Calculated properties

* BaHf(BO3)2 [R-3]: HSE06 hybrid DFT calculated direct band gap 6.59 eV
* SrBe2Si2O7 [Pmn21]: HSE06 hybrid DFT calculated direct band gap 7.73 eV
* PbTi2SnO6 [P1]: HSE06 hybrid DFT calculated direct band gap 2.61 eV
* Au3I2Cl [Cmme]: HSE06 hybrid DFT calculated direct band gap 2.27 eV
* Tl2Zn3S4 [P-4m2]: HSE06 hybrid DFT calculated direct band gap 1.85 eV
* GaAlS3 [R-3m]: HSE06 hybrid DFT calculated direct band gap 2.90 eV
* Cs2HfO3 [Cmcm]: HSE06 hybrid DFT calculated direct band gap 5.40 eV, crystal density 6.27 g/cc, energy relative to the most stable decomposition products -59 meV per atom
* Sr(OH)2 [Pnma]: HSE06 hybrid DFT calculated direct band gap 6.17 eV
* Ba2TeF2 [I4/mmm]: HSE06 hybrid DFT calculated direct band gap 3.22 eV
* Rb2SnI2Cl2 [I4/mmm]: HSE06 hybrid DFT calculated direct band gap 1.90 eV
* NaScB2O5 [P21/c]: r2SCAN meta-GGA calculated direct band gap 5.65 eV
* SrTaSbO6 [P312]: HSE06 hybrid DFT calculated direct band gap 4.83 eV
* InGaS3 [P-1]: HSE06 hybrid DFT calculated direct band gap 3.07 eV [experimental value: InGaS3 (P61): band gap 2.73 eV (imaging spectroscopic ellipsometry)]
* zircon-type ScVO4: HSE06 hybrid DFT calculated direct band gap 4.17 eV [experimental value: optical gap 3.49 eV (77 K, lowest band of the luminescence excitation spectrum)]
* h-BN [P63/mmc]: HSE06+D3 calculated direct band gap 6.09 eV, crystal density 2.33 g/cc, energy relative to the most stable decomposition products 29 meV per atom [experimental value: density 2.2 g/cm³ (hexagonal); BN (hexagonal (h-BN), P63/mmc): smallest direct gap 6.4 eV (film, 300 K, photocurrent spectroscopy)]
* Li2CeAs2 [P-3m1]: HSE06 hybrid DFT calculated direct band gap 1.62 eV
* Li2PbCl6 [P-31m]: HSE06 hybrid DFT calculated direct band gap 1.95 eV
* chalcopyrite MgGeAs2: HSE06 hybrid DFT calculated direct band gap 1.51 eV
* wolframite-type ScTaO4: r2SCANh calculated direct band gap 5.60 eV, crystal density 6.93 g/cc
* PdHfF6 [R-3]: HSE06 hybrid DFT calculated direct band gap 4.43 eV
* Pb5O4I2 [C2/m]: r2SCAN+rVV10 calculated direct band gap 2.45 eV
* TlF [Pbcm]: HSE06 hybrid DFT calculated direct band gap 3.87 eV
* NbOBr2 [C2]: r2SCAN+rVV10 calculated direct band gap 1.24 eV
* Pb2ZnWO6 [Fm-3m]: HSE06 hybrid DFT calculated direct band gap 3.88 eV